Calculated properties

| formula | space group | system | method | remark | result | observed |
|---|---|---|---|---|---|---|
| hexagonal diamond silicon | P6<sub>3</sub>/mmc | - | DFT-PBEsol | - | reciprocal of the direction-averaged inverse hole effective mass 0.263 mₑ | Si (Fd-3m): hole mass 0.49 m_e (300 K) |
| ordered Al<sub>0.75</sub>In<sub>0.25</sub> | I4/mmm | -2% biaxial strain in the (001) plane | PET-OMat-S (machine-learned potential) | - | strain energy 3.479 meV/atom; average of the two in-plane principal stresses (tension taken as positive) -1.569 GPa | - |
| Cu2 In3 | C2/m | at 5 GPa | DFT-r2SCAN | - | computed electronic band gap 0.00 eV | - |
| Pb4 Se3 Sn1 Te2 | Cm | - | DFT-PBE | doubtful | conduction-band effective mass 0.13 mₑ | - |
| La2 Li2 O10 V3 | I4/mmm | - | PBE+U | - | cell length a 3.917 Å; lattice constant c 26.21 Å | - |
| SnGeS4 | - | sheet, +1% uniaxial strain in its plane, at right angles to a shortest lattice vector | MS2 | - | ionization energy 6.82 eV | - |
| ordered Sn<sub>0.2</sub>Si<sub>0.8</sub>C | P3m1 | -0.75% biaxial strain in the (0001) plane | HSE06@PBE | - | computed electronic band gap 1.63 eV | - |
| WNi | P4/mmm | - | PET-OMat-S (machine-learned potential) | - | Hill-averaged shear modulus G<sub>H</sub> 89.55 GPa; Young's modulus E in the Hill approximation 239.2 GPa; elastic stiffness constant C<sub>11</sub> 414.1 GPa; elastic stiffness constant C<sub>12</sub> 144.6 GPa; elastic stiffness constant C<sub>13</sub> 185.6 GPa; elastic stiffness constant C<sub>33</sub> 323.1 GPa | - |
| bcc iron | - | +4.5% biaxial strain in the (111) plane, other dimensions held | WC | - | computed electronic band gap 0.00 eV | unstrained Fe (Im-3m): band gap 0 eV (a metal, no gap) |
| Ge1 Pb1 Sn2 | Pmm2 | - | DFT-PBEsol | - | cell length a 4.508 Å; length of lattice vector b 4.559 Å; lattice constant c 6.462 Å; crystal density 6.468 g cm⁻³; mean NN distance 2.740 Å; shortest Sn–neighbor distance in the first coordination shell 2.696 Å | - |
| ordered W<sub>0.75</sub>Mo<sub>0.25</sub>O<sub>3</sub> | P4 | -1% uniaxial strain along [001] | DFT-PBE | doubtful | reciprocal of the direction-averaged inverse hole effective mass 2.613 mₑ | - |
| BaCaTi2O6 | Cmcm | on the lattice of SrCaTi2O6 | DFT-PBEsol | - | mean NN distance 2.058 Å; mean distance between the barium site and the 10 closest atoms 2.705 Å | - |
| Fe3 Ir3 Pd1 | R3 | - | PET-OMat-S (machine-learned potential) | - | lowest ω<sub>opt</sub>(Γ) (< 0 if imaginary) 99.29 cm⁻¹ | - |
| B2 MgY | Pm-3m | - | DFT-PBE | - | electronic DOS in a window of about ±0.2 eV centered on the Fermi energy 1.265 states/eV per atom; average v<sub>F</sub> 2.909 10⁵ m/s; Hill-averaged shear modulus G<sub>H</sub> 21.14 GPa; Young's modulus E in the Hill approximation 54.26 GPa; elastic stiffness constant C<sub>11</sub> 52.86 GPa; elastic stiffness constant C<sub>12</sub> 36.20 GPa | shear modulus 26.8 GPa (Voigt average from measured stiffnesses), C11 53.3 GPa, C12 36.4 GPa |
| Mg3 Se1 Te2 | Imm2 | - | DFT-PBEsol | without LO-TO splitting | highest optical phonon frequency at Γ 281 cm⁻¹ | - |
| Al1 In1 O3 | R3m | - | DFT-PBEsol | - | E<sub>f</sub> -2.14 eV per atom | - |
| Ag3 Au1 | Cmmm | +1.2% shear strain between [010] and [100] | MACE-MPA-0 (machine-learned potential) | - | strain energy 0.325 meV/atom; shearing stress (τ) 0.486 GPa | - |
| ordered W<sub>0.5</sub>Mo<sub>0.5</sub>S<sub>2</sub> | P-6m2 | +2.25% biaxial strain in the (0001) plane | PBE+D3(BJ) | - | static ε<sub>r</sub> 12.6 | - |
| cubic strontium hafnate | - | - | DFT-PBEsol | - | computed electronic band gap 3.79 eV | band gap 6.1 eV (cubic perovskite) |
| Hf2 O6 Sn1 | P-3m1 | at 7.5 GPa | DFT-PBEsol | - | cell length a 3.499 Å; lattice constant c 8.828 Å; crystal density 10.14 g cm⁻³; mean NN distance 2.153 Å; shortest Sn–neighbor distance in the first coordination shell 2.159 Å; distance from Sn to its farthest first-shell neighbor 2.225 Å | - |
| GeS (germanium monosulfide) | - | two-dimensional (2D) nanosheet, +1.5% uniaxial strain along a shortest lattice vector, other dimensions held | PBE+D3 | - | ionization energy 5.13 eV | - |
| fluorite-type cobalt disilicide | - | +3% uniaxial strain along [110], other dimensions held | DFT (LDA) | - | electronic DOS in a window of about ±0.2 eV centered on the Fermi energy 0.345 states/eV per atom; average v<sub>F</sub> 7.364 10⁵ m/s; strain energy 10.25 meV/atom; applied uniaxial stress (σ > 0 for tension) 8.977 GPa | - |
| Co1 Mn1 Pd3 Pt3 | P-4m2 | -1.2% uniaxial strain along [001] | DFT-PBEsol | - | magnetic moment per atom 0.94 μB per atom | - |
| TaC (tantalum carbide) | P6<sub>3</sub>/mmc | - | DFT (LDA) | - | lowest ω<sub>opt</sub>(Γ) (< 0 if imaginary) 179.2 cm⁻¹ | - |
| Al1 In2 P3 | I-4m2 | on the lattice of In2AlAs3 | DFT-PBE | without LO-TO splitting | highest optical phonon frequency at Γ 354 cm⁻¹ | - |
| w-boron nitride | P6<sub>3</sub>mc | - | DFT-PBEsol | - | computed electronic band gap 4.95 eV | BN (hexagonal, P63/mmc): band gap 5.96 eV (indirect) |
| Cu1 H2 K1 O2 | C2 | at 2.5 GPa | PW91 | - | mean atomic volume 12.8 A^3/atom | - |
| ScAlO<sub>3</sub> (scandium aluminate) | R3c | - | rigid-ion Morse (force field) | - | mean atomic volume 10.0 A^3/atom | ScAlO3 (Pnma): volume 9.30 Å³/atom (293 K, diffraction) |
| LiYAgP2 | Pmmm | - | DFT-r2SCAN | doubtful: it includes the strain energy of another functional's geometry | E<sub>f</sub> -0.76 eV per atom | - |
| Ag1 Au1 Cu2 Sn2 | I4mm | at 1.5 GPa | DFT (LDA) | - | electronic DOS in a window of about ±0.2 eV centered on the Fermi energy 0.309 states/eV per atom | - |
| Co1 Na2 O4 Ru1 | C2/m | +2.4% biaxial strain in the (100) plane | DFT-HSE06 | - | magnetic moment per atom 0.62 μB per atom | - |
| ordered Ge<sub>0.25</sub>Si<sub>0.75</sub>O<sub>2</sub> | P3 | -1.5% biaxial strain in the (0001) plane, other dimensions held | PBE0@PBE | - | computed smallest direct gap 7.623 eV | - |